DFT results

HSE06+D3 gives Ti2OSe2 (No. 176) a ΔE_f of -1.9 eV atom⁻¹.
DFT (r2SCAN) predicts that MgTaN2 (No. 40) has a ΔE_f of -1.4 eV atom⁻¹.
r2SCAN+U predicts that MnTi2O4 (No. 76) has a ΔE_f of -2.9 eV atom⁻¹.
r2SCAN+rVV10 predicts that Mn3AlAs3 (No. 136) has a ΔE_f of -0.3 eV atom⁻¹.
DFT (r2SCAN) predicts that YNi2C2 (No. 63) has a ΔE_f of -0.3 eV atom⁻¹.
r2SCAN+rVV10 predicts that Ta2VBi (Pm) has a ΔE_f of 0.0 eV atom⁻¹.
DFT (r2SCAN) predicts that BaZnO (No. 139) has a ΔE_f of -1.5 eV atom⁻¹.
DFT (r2SCAN) gives TaRu16Si15 (No. 225) a ΔE_f of -0.6 eV atom⁻¹.
DFT (r2SCAN) predicts that GeIr2O6 (No. 14) has a ΔE_f of -1.2 eV atom⁻¹.
r2SCAN+rVV10 gives Mg5Se3 (No. 166) a ΔE_f of -1.0 eV atom⁻¹.
r2SCAN+rVV10 predicts that Rb4Ge3SiTe6 (No. 4) (non-spin-polarized) has a ΔE_f of -0.5 eV atom⁻¹.
DFT (r2SCAN) predicts that Mo3GaC2 (P63/mmc) (no spin) has a ΔE_f of -0.1 eV atom⁻¹.
r2SCAN+U+rVV10 predicts that W2MoO7 (No. 2) has a ΔE_f of -2.1 eV atom⁻¹.
LAK gives Rb3Na2SiP3 (No. 64) a ΔE_f of -0.5 eV atom⁻¹.
r2SCAN+rVV10 predicts that MoNi2ZnP3 (No. 6) has a ΔE_f of -0.4 eV atom⁻¹.
DFT (r2SCAN) predicts that BaCaPtAs2 (No. 62) has a ΔE_f of -1.2 eV atom⁻¹.
DFT (r2SCAN) predicts that Ca3Hf2Ge (No. 227) has a ΔE_f of 0.0 eV atom⁻¹.
DFT (r2SCAN) predicts that LiRuGe (No. 63) has a ΔE_f of -0.3 eV atom⁻¹.
DFT (r2SCAN) gives Li3BiO4 (No. 13) (non-spin-polarized) a ΔE_f of -1.7 eV atom⁻¹.
r2SCAN+rVV10 gives RhTiS3 (No. 148) a ΔE_f of -1.1 eV atom⁻¹.
DFT (r2SCAN) gives CoGaAl2 (No. 185) a ΔE_f of -0.3 eV atom⁻¹.
DFT (r2SCAN) gives InRuO3 (No. 13) a ΔE_f of -1.4 eV atom⁻¹.
DFT (r2SCAN) gives Mg2NiTi5N8 (No. 12) a ΔE_f of -1.5 eV atom⁻¹.
DFT (r2SCAN) predicts that CrHf3N5 (No. 12) has a ΔE_f of -1.6 eV atom⁻¹.
DFT (r2SCAN) gives FeAl2Ge (No. 129) (non-spin-polarized) a ΔE_f of 0.0 eV atom⁻¹.
r2SCAN+U predicts that Cu4MgCo5O10 (No. 6) has a ΔE_f of -1.2 eV atom⁻¹.
DFT (r2SCAN) gives In2Ge (No. 194) a ΔE_f of 0.1 eV atom⁻¹.
DFT (r2SCAN) gives TiWN3 (No. 129) a ΔE_f of -0.9 eV atom⁻¹.
r2SCAN+U+rVV10 predicts that K4W2OCl10 (I4/mmm) has a ΔE_f of -1.8 eV atom⁻¹.
r2SCAN+rVV10 predicts that YBiCoS5 (P1) has a ΔE_f of -0.9 eV atom⁻¹.
r2SCAN+rVV10 gives Cr2Te2O9 (No. 15) a ΔE_f of -1.6 eV atom⁻¹.
DFT (r2SCAN) predicts that magnesium dititanate (No. 12) has a ΔE_f of -3.2 eV atom⁻¹. Measurements on MgTi2O5 (Cmcm) find a formation enthalpy of -2509 kJ/mol (298 K, NIST-JANAF thermochemical tables).